DFT results

formula & symmetry & system & experimental value & method & remark & result \\
\hline
ordered Hf0.75Zr0.25O2 & P2/m & neutral Hf vacancy defect (site 2 of 2), 24-site supercell & - & DFT-HSE06 & - & calculated widest gap near the Fermi level 2.941 eV; calculated gap between filled and empty levels 0.000 eV; net spin moment of the cell 4 μB; largest spin moment on one atom 0.678 μB \\
InGaAl2O6 & P-3m1 & Cd on the Al site, 1-in-8 replacement & - & HSEsol & - & calculated widest gap near the Fermi level 2.797 eV; calculated gap between filled and empty levels 0.475 eV; net spin moment of the cell 1 μB; largest spin moment on one atom 0.337 μB \\
rock salt silver bromide & Fm-3m & neutral Br vacancy defect, 32-site supercell & undoped AgBr (Fm-3m): band gap = 2.68 eV & DFT-PBEsol & - & calculated widest gap near the Fermi level 1.062 eV; calculated gap between filled and empty levels 0.000 eV \\
Ta3NbN4O4 & Cm & - & - & HSE06@PBE & - & calculated widest gap near the Fermi level 3.376 eV; calculated gap between filled and empty levels 3.376 eV \\
ordered AlP0.5Sb0.5 & P3m1 & neutral interstitial Al, 36-site supercell & - & DFT-PBEsol & - & calculated widest gap near the Fermi level 0.284 eV; calculated gap between filled and empty levels 0.000 eV \\
CdI2-type hafnium diselenide & - & - & band gap = 1.13 eV (1T octahedral layered) & PBE+D3(BJ) & - & calculated widest gap near the Fermi level 0.269 eV; calculated gap between filled and empty levels 0.269 eV \\
Hf2ZrTiO8 & Pmm2 & N on the O site (site 6 of 8), 6.25% N-doped & - & r²SCANh & doubtful & calculated widest gap near the Fermi level 2.039 eV \\
thallium(I) oxide & - & neutral O vacancy defect in a sheet, 36-site supercell & - & DFT-HSE06 & - & calculated widest gap near the Fermi level 0.538 eV; calculated gap between filled and empty levels 0.266 eV; net spin moment of the cell 0.000 μB; largest spin moment on one atom 0.000 μB \\
SnGe2N4 & P21/m & Si substituting for Ge (site 2 of 2), 1 in 8 & - & HSE06@PBE & - & calculated widest gap near the Fermi level 2.690 eV; calculated gap between filled and empty levels 2.690 eV \\
ordered Mo0.5W0.5O3 & P4mm & Ta on the W site, 1-in-4 replacement & - & DFT-r2SCAN & - & calculated widest gap near the Fermi level 0.822 eV; calculated gap between filled and empty levels 0.000 eV \\
ordered W0.5Mo0.5S2 & P-6m2 & Cr on the W site, 1-in-4 replacement & undoped W0.5Mo0.5S2 (alloy, P63/mmc): band gap = 1.4 eV (photoluminescence at ambient conditions) & DFT-HSE06 & doubtful & calculated widest gap near the Fermi level 1.224 eV; calculated gap between filled and empty levels 1.224 eV \\
TlYS2 & R-3m & neutral S vacancy, 28-atom cell & - & DFT-r2SCAN & - & calculated widest gap near the Fermi level 1.179 eV; calculated gap between filled and empty levels 0.679 eV \\
ordered Si0.75Ge0.25O2 & C2 & neutral Li in an interstitial position, 24-site supercell & - & DFT-HSE06 & - & calculated widest gap near the Fermi level 3.683 eV; calculated gap between filled and empty levels 1.517 eV; net spin moment of the cell 1 μB; largest spin moment on one atom 0.290 μB \\
Mg3S2Se & P3m1 & Bi on the S site (site 2 of 2), 1-in-8 replacement & - & DFT-HSE06 & - & calculated widest gap near the Fermi level 1.318 eV; calculated gap between filled and empty levels 0.000 eV; net spin moment of the cell 1 μB; largest spin moment on one atom 0.384 μB \\
ordered Ge0.6Si0.4 & Cm & - & Ge0.6Si0.4 (alloy, amorphous): optical gap = 1.53 eV (film, hydrogenated (about 10 at.% H), E04 gap (absorption 10^4 cm-1), photothermal deflection spectroscopy) & DFT-PBE & - & calculated widest gap near the Fermi level 0.418 eV; calculated gap between filled and empty levels 0.418 eV \\
ordered Sc0.5In0.5N & Pmm2 & C on the N site (site 5 of 6), 8.33% C-doped & - & DFT-PBEsol & doubtful: the moment doesn't fit the electron count, so bands are partly filled on this k-mesh & calculated widest gap near the Fermi level 0.681 eV; calculated gap between filled and empty levels 0.000 eV \\